Crystal, Space group, System, Functional, Remark, Result, experimental value
tetragonal ScTaO₄, No. 119, -3% uniaxial strain along [100], DFT-r2SCAN, -, hole conductivity effective mass (directional harmonic mean) 1.944 mₑ; E_strain 12.47 meV per atom; axial stress under uniaxial loading (tensile positive) -9.806 GPa, -
rhombohedral Ru₄GeSi₃, No. 146, -, PET-OMAD-S (machine-learned potential), without LO-TO splitting, highest Γ-point phonon frequency 426 cm-1, -
cubic LiPtAl₂, No. 225, -, DFT-PBEsol, -, DOS near EF (about ±0.2 eV) 0.240 states/eV per atom; mean carrier speed at the Fermi energy 10.01 10⁵ m/s, -
hexagonal FeI₃O₉, No. 173, -, PBE+U, -, largest local magnetic moment (spin contribution) 4.310 μ_B, "ordered moment 4.08 μB (for Fe, 1.6 K, neutron powder diffraction)"
monoclinic GaAl₃N₄, No. 6, "+3.6% uniaxial strain along [100], other dimensions held", WC, -, calculated band gap 3.19 eV, "Al0.75Ga0.25N (alloy, wurtzite, P63mc): band gap 5.25 eV (film, 300 K, deep-UV photoluminescence)"
SnSSe, -, "sheet, -2% biaxial strain in its plane", HSE06@PBE, doubtful, conduction band minimum below the vacuum level 5.00 eV, -
orthorhombic MgHf₂O₅, No. 63, -, DFT-PBEsol, without LO-TO splitting, highest Γ-point phonon frequency 741 cm-1, -
cubic BaZrO₃, No. 221, +2.4% uniaxial strain along [111], PET-MAD-S 1.6 (machine-learned potential), -, cell volume per atom 15.0 Å^3/atom, unstrained BaZrO3 (Pm-3m): volume 14.73 Å³/atom (diffraction)
tetragonal Mg₂SO, No. 123, -, DFT-r2SCAN, -, cell volume per atom 13.8 Å^3/atom, -
CdZnCl₄, -, sheet, PW91, -, ionisation energy 7.92 eV, -
hexagonal ZnIn₂SiO₆, No. 187, -, DFT-r2SCAN, -, cell volume per atom 11.6 Å^3/atom, -
MgNiFe4O8, R3m, at 3 GPa, SCAN, -, largest local magnetic moment (spin contribution) 4.079 μ_B, -
rhombohedral CdMnTi₂O₆, No. 148, R-3 order with 0% unlike pairs, SevenNet-l3i5 (machine-learned potential), not the ground state, cell volume per atom 11.8 Å^3/atom, -
monoclinic BiSbSeTe₂, No. 8, +3% biaxial strain in the (001) plane, r2SCAN+D3(BJ), -, first-shell Te bond distance (max.) 3.225 Å; lattice strain perpendicular to the (001) planes -2.107 %, -
rhombohedral VAlO₃, No. 155, +1% biaxial strain in the (0001) plane, AM05, -, spin polarization near the Fermi level 99.97 %; largest local magnetic moment (spin contribution) 1.827 μ_B, -
cubic Na₄Br₃Cl, No. 221, on the lattice of Ag4Br3Cl, revPBE, -, calculated direct band gap 4.781 eV, -